[HSE06] tetragonal Al4Ni3Fe (P4/mmm, No. 123), -1.2% biaxial strain in the (100) plane: calculated band gap = 0.0 eV
[BEEF-vdW] tetragonal ordered TiGe0.5Si1.5 (P4/mmm, No. 123), on the lattice of W2GeSi3: calculated band gap = 0.0 eV
[HSE06] CsLiZnF6 (P312), on the lattice of CsLiHgF6: calculated band gap = 0.0 eV
[evGW@r2SCAN] orthorhombic CuLi4NBrCl (Imm2, No. 44): calculated band gap = 2.7 eV
[HSE06] cubic BiFePbSrO6 (F-43m, No. 216), on the lattice of SrPbFeNbO6 (remark: doubtful): calculated band gap = 1.7 eV
[HSE06] monoclinic ordered MgZnSn0.5Ge0.5O4 (C2/m, No. 12): calculated band gap = 4.1 eV
[HSEsol] cubic Ti4C (Pm-3m, No. 221): calculated band gap = 0.0 eV
[PBE0] Sn3Si11 (R3m): calculated band gap = 1.2 eV
[HSE06] orthorhombic InAlAsBi (Pmmn, No. 59), on the lattice of InAlAsSb: calculated band gap = 0.0 eV
[AM05] orthorhombic CdSe (Pmmn, No. 59): calculated band gap = 0.7 eV; vs experiment: CdSe (phase not stated): band gap 1.74 eV (bulk material)
[HISS+SOC] chalcopyrite GaLiSe2: calculated band gap = 3.6 eV; vs experiment: band gap 3.4 eV (powder, optical band gap)
[TASK] Pb5Se4Te (R-3m), -2% biaxial strain in the (0001) plane: calculated band gap = 1.1 eV
[HSE06] monoclinic ordered TaGe0.5Si1.5 (C2, No. 5): calculated band gap = 0.0 eV; vs experiment: TaGe0.5Si1.5 (alloy): band gap 0 eV (metallic, no gap)
[PBEsol] Ga2B4N3P3 (C222), on the lattice of Al2B4N3P3: calculated band gap = 0.2 eV
[PBEsol] Ba4PI4Br (C2/m), +1.6% biaxial strain in the (100) plane: calculated band gap = 1.6 eV
[TPSS] cubic InNiPdSc (F-43m, No. 216): calculated band gap = 0.0 eV
[PBEsol] tetragonal AlP (P42/mnm, No. 136), +3% biaxial strain in the (100) plane, other dimensions held: calculated band gap = 1.5 eV; vs experiment: unstrained AlP (F-43m): band gap 2.5 eV (4 K, excitonic edge of the indirect gap)
[LDA] 15R-ZnS (R3m), +3% biaxial strain in the (0001) plane (remark: doubtful: a label or description may not fit the structure that was computed): calculated band gap = 1.7 eV; vs experiment: unstrained ZnS (sphalerite, F-43m): band gap 3.6 eV (at Γ)
[TASK] monoclinic ordered CsAcSe0.5S1.5 (Pm, No. 6), +1.6% uniaxial strain along [100]: calculated band gap = 4.1 eV
[mBJ] monoclinic HfCaNa2Te4 (P2/m, No. 10), at 6 GPa: calculated band gap = 0.5 eV
[optB86b-vdW] monoclinic BiBr3 (C2/m, No. 12), +1% biaxial strain in the (001) plane: calculated band gap = 2.6 eV
[revM06] Sr4BaS5 (I4/mmm): calculated band gap = 4.7 eV
[HSEsol] trigonal SnGeSi (P-3m1, No. 164), +1.5% biaxial strain in the (0001) plane: calculated band gap = 0.0 eV
[r2SCAN-L] monoclinic ordered In0.2Ga0.6Al0.2P (Cm, No. 8): calculated band gap = 1.7 eV